First-principles data

## Sc5SbP4 in Immm, on the lattice of Y5SbP4
AM05 results
density of states within about 0.2 eV of the Fermi energy: 0.169 states/eV per atom

## SnCd3Se2Te2 in R3m, on the lattice of SnGe3Se2Te2
r²SCAN results
density of states within about 0.2 eV of the Fermi energy: 0.148 states/eV per atom

## Cu4KS3 in #123
revTPSS results
remark: doubtful: the average over energy may be far from the value at the Fermi level itself, and can even change the other way
density of states within about 0.2 eV of the Fermi energy: 0.496 states/eV per atom

## SnGe3 in #160
vdW-DF3-opt2 results
density of states within about 0.2 eV of the Fermi energy: 0.077 states/eV per atom

## ZrGa2-type Al2Ti, (100) plane strained biaxially by -2%
HSE03 results
density of states within about 0.2 eV of the Fermi energy: 0.317 states/eV per atom
E_strain: 9.913 meV/atom
average in-plane stress (tensile positive): -5.282 GPa

## BaSi2 (barium disilicide) in #191, +1% axial strain in the [11-20] direction
BEEF-vdW results
density of states within about 0.2 eV of the Fermi energy: 0.621 states/eV per atom
mean Fermi velocity ⟨vF⟩: 5.464 10⁵ m/s
E_strain: -0.489 meV/atom
uniaxial stress (+ tensile, − compressive): -0.173 GPa

## ScGe2SbSe5 in P3m1
optPBE-vdW results
density of states within about 0.2 eV of the Fermi energy: 0.185 states/eV per atom

## Nb2Ta2Ti in #12
optB88-vdW results
density of states within about 0.2 eV of the Fermi energy: 1.580 states/eV per atom

## B2 PdCu in Pm-3m, -0.5% biaxial strain in the (111) plane
TM results
density of states within about 0.2 eV of the Fermi energy: 0.952 states/eV per atom
mean Fermi velocity ⟨vF⟩: 3.152 10⁵ m/s
E_strain: 0.947 meV/atom
average in-plane stress (tensile positive): -1.619 GPa

## TiPtSe3Te in P3m1
r²SCAN+D3(BJ) results
density of states within about 0.2 eV of the Fermi energy: 0.374 states/eV per atom

## AlNi2Pd in #123
HSE03 results
density of states within about 0.2 eV of the Fermi energy: 0.255 states/eV per atom
DOS spin polarization near EF: 4.74 %
maximum local spin moment: 0.771 μ_B

## Al3Rh2Ti in #123
PBEsol results
density of states within about 0.2 eV of the Fermi energy: 0.421 states/eV per atom
G_Hill: 90.74 GPa
polycrystalline Young's modulus (Hill): 230.2 GPa
C11: 294.6 GPa
C12: 92.32 GPa
C13: 131.4 GPa

## zincblende SnGe, P = 0.5 GPa
PBEsol results
density of states within about 0.2 eV of the Fermi energy: 0.043 states/eV per atom

## GaBaSi in #47
r²SCAN results
density of states within about 0.2 eV of the Fermi energy: 0.408 states/eV per atom
Drude ħω_p (rms average over x, y and z): 3.151 eV
bulk resistivity × MFP, directional mean: 25.74 10⁻¹⁶ Ω m²

## Zn2GaGe in #160
PBEsol results
density of states within about 0.2 eV of the Fermi energy: 0.357 states/eV per atom
mean Fermi velocity ⟨vF⟩: 11.31 10⁵ m/s
C11: 81.86 GPa
C12: 63.51 GPa
C13: 57.71 GPa
C33: 82.87 GPa

## Al3Ru2 in P-3m1
PBEsol results
density of states within about 0.2 eV of the Fermi energy: 0.367 states/eV per atom

## Ga2YSr in #38
WC results
remark: doubtful: the average over energy may be far from the value at the Fermi level itself, and can even change the other way
density of states within about 0.2 eV of the Fermi energy: 0.733 states/eV per atom

## GaCuPdBa in #160
HSE12s results
density of states within about 0.2 eV of the Fermi energy: 0.595 states/eV per atom
mean Fermi velocity ⟨vF⟩: 5.473 10⁵ m/s

## Sc6Mg2C in #225, lattice parameters set to Mg2Sc6O values
LAK results
density of states within about 0.2 eV of the Fermi energy: 0.837 states/eV per atom

## rutile-type tungsten dioxide
PBEsol results
density of states within about 0.2 eV of the Fermi energy: 0.249 states/eV per atom
Drude ħω_p (rms average over x, y and z): 4.174 eV
Drude ħω_p (ab-plane component): 3.382 eV
free-carrier plasma energy in the c direction: 5.422 eV
bulk resistivity × MFP, directional mean: 16.54 10⁻¹⁶ Ω m²
ab-plane ρ × λ: 19.62 10⁻¹⁶ Ω m²

## ZrSn2S4Te2 in #156
optB88-vdW results
density of states within about 0.2 eV of the Fermi energy: 0.232 states/eV per atom

## Heusler Ru2MnSb
LDA (VWN) results
density of states within about 0.2 eV of the Fermi energy: 0.674 states/eV per atom
mean Fermi velocity ⟨vF⟩: 2.728 10⁵ m/s
DOS spin polarization near EF: 95.39 %
maximum local spin moment: 3.394 μ_B
experimental value: ordered moment = 4.4 μB (for Mn, neutron diffraction)

## Fe3V in #139
PBEsol results
remark: doubtful
density of states within about 0.2 eV of the Fermi energy: 0.921 states/eV per atom
mean Fermi velocity ⟨vF⟩: 3.237 10⁵ m/s
DOS spin polarization near EF: -40.93 %
maximum local spin moment: 2.105 μ_B

## CrTi2Mg in #123, lattice parameters set to MgTi2Mo values
N12 results
density of states within about 0.2 eV of the Fermi energy: 1.183 states/eV per atom
mean Fermi velocity ⟨vF⟩: 1.998 10⁵ m/s